cubic O₆ScY₃ (space group Ia3̄) was studied in r²SCAN, where its mean atomic volume equals 14.1 A^3/atom. AlSnO2 (space group P1) was studied in r²SCAN+rVV10, where its mean atomic volume equals 13.7 A^3/atom. Within r²SCAN+rVV10, orthorhombic CuPSn (space group Cmcm) is found to have a mean atomic volume of 21.1 A^3/atom. Bi2CrS4 (space group P63/mmc) was studied in r²SCAN+rVV10, where its mean atomic volume equals 23.6 A^3/atom. Within r²SCAN, monoclinic FeRbSe₂ (space group C2/c) is found to have a mean atomic volume of 29.8 A^3/atom. Within r²SCAN, monoclinic IrMnNiScY (space group C2) is found to have a mean atomic volume of 18.3 A^3/atom. tetragonal SbSr₂ (space group I4/mmm) was studied in r²SCAN+rVV10, where its mean atomic volume equals 37.1 A^3/atom. Experiment gives it a volume of 36.29 Å³/atom (diffraction). Within r²SCAN, orthorhombic O₆SiSr₂Ti (space group Pnma) (no spin) is found to have a mean atomic volume of 13.3 A^3/atom. monoclinic CoGa₂Se₃ (space group C2/m) was studied in r²SCAN+rVV10, where its mean atomic volume equals 21.9 A^3/atom. Within r²SCAN, tetragonal Cd₃Co₄LiMn₈S₁₆ (space group P4̄m2) is found to have a mean atomic volume of 21.0 A^3/atom. Within r²SCAN+U, orthorhombic NiO₅Sc₂ (space group Cmcm) is found to have a mean atomic volume of 12.0 A^3/atom. Within r²SCAN+rVV10, hexagonal Cu₄Ge₄LuY₃ (space group P6₃mc) is found to have a mean atomic volume of 18.4 A^3/atom. Within r²SCAN, orthorhombic Al₄B₁₀FeMn₉Zn (space group Amm2) is found to have a mean atomic volume of 9.6 A^3/atom. CsZr3F13 (space group P-3m1) was studied in r²SCAN+rVV10, where its mean atomic volume equals 15.2 A^3/atom. Within r²SCAN+rVV10, Ni2TeS2 (space group P1) is found to have a mean atomic volume of 18.1 A^3/atom. orthorhombic Fe₃In₃MnO₁₂Sc (space group Pmma) was studied in r²SCAN+U+rVV10, where its mean atomic volume equals 11.6 A^3/atom. monoclinic Br₃Co₂I (space group C2) was studied in r²SCAN+U, where its mean atomic volume equals 33.1 A^3/atom. tetragonal Ge₂NbTi₃ (space group I4mm) was studied in r²SCAN, where its mean atomic volume equals 16.3 A^3/atom. Within r²SCAN+U, monoclinic BiFe₁₀O₁₆ (space group C2/m) is found to have a mean atomic volume of 11.7 A^3/atom. rhombohedral Al₂S₅V₂ (space group R3̄m) was studied in r²SCAN+rVV10, where its mean atomic volume equals 19.1 A^3/atom. monoclinic B₂O₆RhY (space group P2/c) was studied in r²SCAN, where its mean atomic volume equals 10.4 A^3/atom. tetragonal Ag₂Mg₃ (space group I4/mmm) (no spin) was studied in r²SCAN, where its mean atomic volume equals 18.9 A^3/atom. Within r²SCAN, BaRuI6 (space group P-1) is found to have a mean atomic volume of 44.9 A^3/atom. Within vdW-DF-cx, KSbTeSe (space group P21/m) is found to have a mean atomic volume of 32.7 A^3/atom.